DFT results

Compound; Space group; System; Theory; Remark; Valence band maximum below the vacuum level [eV]; experiment
fcc lanthanum trihydride(110) slab; -; thickness t = 9.7 Å; GGA-PBE; -; 2.27; -
As1 Ga2 N1(11-20) slab; R3m; thickness t = 3.6 Å; GGA-PBE; -; 5.44; -
LiAg3Cl4; C2/m; (100) surface, 12.8 Å film; HSE06@PBE; -; 7.16; -
MgGeP2; Pna21; (010) surface, 8.2 Å film; GGA-PBE; -; 5.51; -
PbSnSeTe; R3m; (11-20) surface, 8.8 Å film; r²SCAN; -; 4.68; -
sodium bisulfide (NaHS); -; (100)-oriented slab, film thickness ~11 Å, plane indexed on the ordered lattice, K replacing the outermost Na atoms; LDA; -; 4.05; -
zinc-blende CdTe; F-43m; (110) surface, 4.7 Å film; vdW-DF-C09; -; 5.30; ionisation energy = 5.8 eV ((110) face)
Sn2PtSSe5; Cm; sheet, 2 layers; LDA; doubtful; 6.08; -
MgCdSSe; P3m1; (11-20) surface, 6.2 Å film; PBE0@PBE; -; 6.97; -
S7 Se1 W4; R3m; free-standing 2D crystal, layer count 2; HSE06@PBE; doubtful; 5.53; -
rocksalt potassium hydride(001) slab; -; thickness t = 16.8 Å; revPBE; -; 3.74; -
Hf1 O4 Sn1(001) slab; P2_1/m; thickness t = 13.6 Å; TPSS; -; 6.62; -
Ge2 Si3(001) slab; C2/m; 16.0 Å layer with hydrogen surface passivation; GGA-PBEsol; -; 4.68; -
C1 Ge1 Si2(100) slab; Pmn2_1; thickness t = 6.8 Å; GGA-PBEsol; -; 4.90; -
CdCl2; R-3m; sheet, 1 layer; r²SCAN; -; 8.39; -
arsenic(III) selenide (As2Se3); R-3m; free-standing 2D crystal, layer count 3; r²SCAN+rVV10; -; 5.19; -
high-temperature clinoenstatite (magnesium metasilicate); -; (001) face, thickness t = 7.4 Å; r²SCAN+rVV10; -; 6.18; -
Pt2 S1 Se1 Te2; P3m1; free-standing 2D crystal, 1L nanosheet; PBE+D3(BJ); doubtful; 4.79; -
B1 zinc(II) oxide(001) slab; -; thickness t = 17.1 Å; HSE06@PBE; -; 6.54; ZnO (P63mc): ionisation energy = 7.7 eV (hole-blocking layer, quoted as HOMO level)
Hg1 Pb1 S2(11-20) slab; R3m; thickness t = 8.2 Å; LAK; -; 5.41; -
tetragonal zircon bismuth orthovanadate(110) slab; I4_1/amd; thickness t = 7.7 Å; GGA-PBEsol; -; 7.48; -
LiNbS3; R-3; (11-20) surface, 12.3 Å film; HSE06@PBE; -; 6.80; -
Ga1 In1 Se2; Pmn2_1; free-standing 2D crystal, layer count 2; HSE06@PBE; -; 5.95; -
ferroelectric LiNbO3; R3c; (11-20) surface, 10.3 Å film; vdW-DF-cx; -; 7.04; -